Computed values

Calculations on RbClF (space group I4/mmm) with mBEEF yield a mean atomic volume of 25.7 Å³/atom.
Calculations on CdScAsS (space group R3m) with AM05 yield a minimum optical phonon frequency ω_min at the Γ point (imaginary modes negative) of 38.96 cm⁻¹.
Calculations on Li3Ag3Sb2O8 (space group R3) with hybrid DFT (HSE06) (remark: doubtful: it includes the strain energy of another functional's geometry) yield a mixing energy relative to Ag3SbO4 and Li3SbO4 in the P-43n structure of 19.99 meV atom⁻¹.
Calculations on the Zr-Ru-Zn-In compound ZrRuZnIn (space group F-43m) with DFT (PBEsol) yield a mean atomic volume of 16.9 Å³/atom.
With hybrid DFT (HSE06), we obtain for Sc3InN4 (space group Pmmm) (-2.4% biaxial strain in the (010) plane) a theoretical direct gap E_g,dir of 1.836 eV.
Calculations on the Mg-Pt-In compound MgPt2In (space group I4/mmm) with r2SCAN+SOC yield an E_f of -0.71 eV atom⁻¹.
Calculations on Rb2TeCl4I2 (space group I4/m) (using the Cs2TeCl4I2 cell parameters) with DFT (PBEsol) yield a theoretical electronic band gap of 1.94 eV.
With hybrid DFT (HSE06), we obtain for calcium platinum oxide (Ca6PtO8) (space group Fm-3m) a theoretical electronic band gap of 3.59 eV.
Calculations on calcium palladium platinum nitride (Ca2PdPtN2) (space group Pmmm) with DFT (r2SCAN) (remark: doubtful) yield an electron-phonon coupling parameter of 0.110 and an electronic MFP λ_e (T = 300 K) of 26.78 nm.
Calculations on Na7BiO6 (space group R3) with DFT (r2SCAN) (remark: doubtful) yield a hole effective mass (harmonic mean over directions) of 8.984 m₀.
Calculations on strontium ruthenium mercury hydride (SrRuHgH6) (space group R3m) with hybrid DFT (HSE06) yield a mean atomic volume of 11.4 Å³/atom.
With DFT (PBEsol), we obtain for the Mg-Y-Pd-Au compound MgYPdAu (space group F-43m) a single-crystal elastic constant C44 of 20.11 GPa, a Drude plasma energy ħω_p averaged over directions of 6.375 eV, a direction-averaged ρλ of 9.253 10⁻¹⁶ Ω m², an isotropic Poisson ratio (VRH) of 0.400, a polycrystalline longitudinal sound velocity of 3.724 km s⁻¹ and an aggregate shear-wave velocity V_S of 1.522 km s⁻¹.
With DFT (r2SCAN), we obtain for Hg2SSe (space group Pmc2_1) (remark: without LO-TO splitting) an ω_max(Γ) of 256 cm⁻¹.
Calculations on the Zr-Ru-Ni-Zn compound ZrRuNiZn (space group F-43m) with MACE-MPA-0 (machine-learned potential) yield an E_f of -0.35 eV atom⁻¹.
Calculations on the Hf-Au-Ga compound HfAu6Ga (space group P4/mmm) with DFT (PBEsol) yield a density of states N(E) averaged over approximately E_F ± 0.2 eV of 0.422 states/eV per atom, a shear modulus (VRH average) of 15.51 GPa, a Young's modulus (Voigt–Reuss–Hill average) of 44.97 GPa, a single-crystal elastic constant C11 of 160.5 GPa, a single-crystal elastic constant C12 of 145.2 GPa and a single-crystal elastic constant C13 of 144.3 GPa.
Calculations on MgCd3S3Se (space group P3m1) with SCAN yield a theoretical direct gap E_g,dir of 1.440 eV.
With r2SCAN+rVV10, we obtain for SnIn4Te7 (space group P-3m1) an E_f of -0.36 eV atom⁻¹.
Calculations on hafnium tin sulfide (HfSnS4) (space group P-3m1) ((0001) biaxial strain, ε_∥ = +1.5%, ε_⊥ = 0) with CAM-B3LYP yield a theoretical direct gap E_g,dir of 5.469 eV.
With hybrid DFT (HSE06), we obtain for CdGaSbS (space group R3m) ((11-20) biaxial strain, ε_∥ = -2.4%, ε_⊥ = 0) a theoretical direct gap E_g,dir of 0.959 eV, an energy relative to the unstrained structure of 14.66 meV atom⁻¹ and a mean in-plane normal stress in the tension-positive convention of -3.522 GPa.
Calculations on the Zr-Ta-Al-Ga compound Zr4Ta4Al3Ga (space group Amm2) with DFT (r2SCAN) yield an E_f of -0.35 eV atom⁻¹.
Calculations on Ba2CaB2Se6 (space group C2/m) with DFT (PBEsol) yield a theoretical electronic band gap of 1.57 eV.
With BEEF-vdW, we obtain for Cu2CdSnSe3Te (space group Cm) a minimum optical phonon frequency ω_min at the Γ point (imaginary modes negative) of 43.65 cm⁻¹.
With SevenNet-l3i5 (machine-learned potential), we obtain for ScAgCd2 (space group Fm-3m) (+1.6% biaxial strain in the (111) plane) a mean atomic volume of 20.7 Å³/atom.
Calculations on ZnHOF (space group R3m) (started as R3m) with DFT (PBEsol) yield a mean atomic volume of 10.0 Å³/atom. In experiments on ZnHOF (Pnma), the volume is 9.38 Å³/atom (diffraction).